GGA-PBEsol gives Na₂MnGeS₄ (space group No. 121) (-3.6% equibiaxial strain in (110)) a magnetization M of 0.00 μ_B/atom.
In experiments on CsF (Fm-3m), the band gap is 10.0 eV. HSE06@PBE predicts that rock-salt CsF (space group Fm-3m) has a computed energy band gap of 7.52 eV.
Experiment gives Ga2Se2Te (I41md) a volume of 28.26 Å³/atom (diffraction). rVV10 gives Ga2Se2Te (space group R-3m) a volume of 24.8 Å³/atom.
Experiment gives AgAsSe2 (R-3m) at ambient pressure a volume of 22.54 Å³/atom (diffraction). SevenNet-l3i5 (machine-learned potential) gives AgAsSe₂ (space group No. 166) (at 0.5 GPa) a volume of 21.8 Å³/atom.
PBE+D3(BJ) gives AlBNP (space group P-6m2) (-1.5% uniaxial strain along [11-20]) a strain-induced change in total energy of 3.918 meV atom⁻¹ and a uniaxial stress (+ tensile, − compressive) of -5.929 GPa.
GGA-PBEsol gives a free-standing 2D crystal of WSSe (same cell size and shape as PtSSe) (remark: doubtful) a DOS near EF (about ±0.2 eV) of 0.440 states/eV per atom.
In the lab, KF (Fm-3m) at ambient pressure shows a band gap of 10.9 eV. GGA-PBE gives rock-salt potassium fluoride (at 8 GPa) a computed energy band gap of 6.99 eV.
r²SCAN gives alpha-WB (space group I41/amd) (+1.6% biaxial strain in the (001) plane) a DOS near EF (about ±0.2 eV) of 0.287 states/eV per atom, a strain-induced change in total energy of 9.971 meV atom⁻¹ and a mean biaxial stress (tension positive) of 9.848 GPa.
rev-vdW-DF2 predicts that cubic perovskite SrTaO3 (space group Pm-3m) has a volume of 13.1 Å³/atom.
PET-MAD-S 1.6 (machine-learned potential) predicts that PbZnS₂ (space group No. 140) (remark: without LO-TO splitting) has a highest phonon wavenumber at q = 0 (without LO–TO splitting) of 322 cm⁻¹.
LDA gives α-bismuth selenide ((0001)-plane biaxial strain: +3%, cell clamped out of plane) a strain-induced change in total energy of 18.04 meV atom⁻¹ and a mean biaxial stress (tension positive) of 3.300 GPa.
LDA gives Ga₄B₃P₇ (space group No. 8) (+3% [001] uniaxial strain) a computed energy band gap of 0.50 eV.
GGA-PBE predicts that TiMoN2 (space group P63/mmc) (-1% biaxial strain in the (0001) plane) has a volume of 9.7 Å³/atom.
GGA-PBE gives CuPt-ordered GaAlAs₂ (-1.5% [11̄00] uniaxial strain) a mean transverse normal strain of 0.361 %.
GGA-PBEsol gives SiSn (space group No. 44) (+2% [100] uniaxial strain) a d_max from Si to its first coordination shell of 2.611 angstrom and a mean transverse normal strain of -0.457 %.
SevenNet-l3i5 (machine-learned potential) gives Hf₂Zr₂TiSe₁₀ (space group No. 166) (remark: doubtful: it relaxed to a cell whose proportions differ from the given one's by over 8%) an E_form of -1.02 eV/atom.
GGA-PBEsol predicts that Ga7BP8 (space group Pm) has an E_form of -0.35 eV/atom.
r²SCAN predicts that Zr₂InC MAX phase (space group No. 194) (+1.5% equibiaxial strain in (0001)) has a DOS near EF (about ±0.2 eV) of 0.265 states/eV per atom, a strain-induced change in total energy of 7.396 meV atom⁻¹ and a mean biaxial stress (tension positive) of 4.237 GPa.
In experiments on ReSSe (alloy, P-1), the optical gap is 1.39 eV (exciton peak in optical absorption). optB88-vdW predicts that ReSSe (space group No. 186) has a computed energy band gap of 0.00 eV.
vdW-DF-cx predicts that AuHgPb₈ (space group No. 21) (-3% equibiaxial strain in (010)) (remark: doubtful) has a N(EF) of 0.407 states/eV per atom.
CHGNet 0.3.0 (machine-learned potential) gives HfTi₃AlN₃ (space group No. 164) (-0.5% [0001] uniaxial strain) a volume of 12.0 Å³/atom.
GGA-PBEsol predicts that Sc5InN6 (space group P4/mmm) has a G_VRH of 146.5 GPa, an E_VRH of 355.1 GPa, a single-crystal elastic constant C11 of 417.0 GPa, a single-crystal elastic constant C12 of 92.33 GPa, a single-crystal elastic constant C13 of 114.8 GPa and a single-crystal elastic constant C33 of 374.5 GPa.
GGA-PBE predicts that RuNi (space group No. 221) has an E_form of 0.27 eV/atom.
Measurements on ScN (Fm-3m) find a Debye temperature of 721 K. GGA-PBEsol gives layered hexagonal scandium nitride a Debye temperature from elastic constants of 615.6 K.